First-principles data

* Ga1 P1 S1 Zn1 (P3m1): r2SCAN computed bandgap energy 1.6 eV
* Br2 Ca2 O1 (Ibam), carriers: electrons: HSE06 with spin-orbit coupling where it matters, over all directions conduction-band effective mass 0.36 mₑ
* vigezzite (CaNb2O6): r2SCAN mean atomic volume 12 Å^3/atom [experiment: CaNb2O6 (Pbcn): volume = 12.41 Å³/atom (diffraction)]
* K2AsP (P212121): r²SCAN+rVV10 incompressibility 22 GPa
* C7 Mo4 Ti3 (R-3m), spin-orbit: if heavy: phonons alone in r²SCAN, at 300 K phonon contribution to the electrical resistivity at 300 K 65.65 micro-ohm cm, electronic mean free path ℓ at T = 300 K from r²SCAN, with any spin–orbit coupling correction included 8.7 nm
* BNH (P21/c): HSE06 computed bandgap energy 5.3 eV
* Cu2 O6 Pt1 Sc3 (P-3m1): r2SCAN hyperbolic bandwidth 0.45 eV, chroma √(a*² + b*²) 6, CIELAB L* 50, a* (CIE 1976 L*a*b*) -2, CIELAB b* -5, minimum plasma frequency over polarization directions 0.00 eV
* Ag2ZnI4 (Fd-3m): DD-r²SCANH with spin-orbit coupling DD-r²SCANH direct–fundamental gap difference Eg,dir − Eg 0.00 eV
* RbTiTaO5 (Pnma): HSE06+D3 computed bandgap energy 4.8 eV
* Be3 Ni2 Si1 (R3m): r2SCAN shear modulus G 111 GPa, modulus of elasticity in tension 277 GPa
* AgIr3O8 (C2/m), no spin: r2SCAN mean atomic volume 11 Å^3/atom
* Ag1 Mg2 S4 Sc1 (P2/m): r2SCAN computed smallest direct band-gap energy Eg,dir 1.12 eV
* Mg4As2Te (Fd-3m), (100) surface: r2SCAN (remark: may be polar) surface energy σ 0.8 J/m2
* As1 Ca1 O6 P1 (P-6c2), temperature: 300: Boltzmann equation in r²SCAN directionally averaged lattice thermal conductivity κL at 300 K from the r2SCAN phonon BTE 20.43 W/m-K, lattice thermal conductivity along the least conductive direction at 300 K (r2SCAN) 9.40 W/m-K, ratio of maximum to minimum directional lattice thermal conductivity at 300 K from the Boltzmann transport equation with the r2SCAN functional 2.75, mean relative spectral width of the phonon modes at 300 K from Boltzmann transport theory at the r²SCAN level 0.79 %, off-diagonal share of the lattice thermal conductivity at 300 K from r2SCAN Boltzmann transport 1.53 %
* H6 Mg1 Zr2 (P-3m1): PBEsol resistivity of a square wire of width 8 nm at 300 K 30.8 micro-ohm cm
* Al3 Cu1 Ni1 (Cmcm): phonons alone in PBEsol, at 300 K electron MFP at 300 K 22.9 nm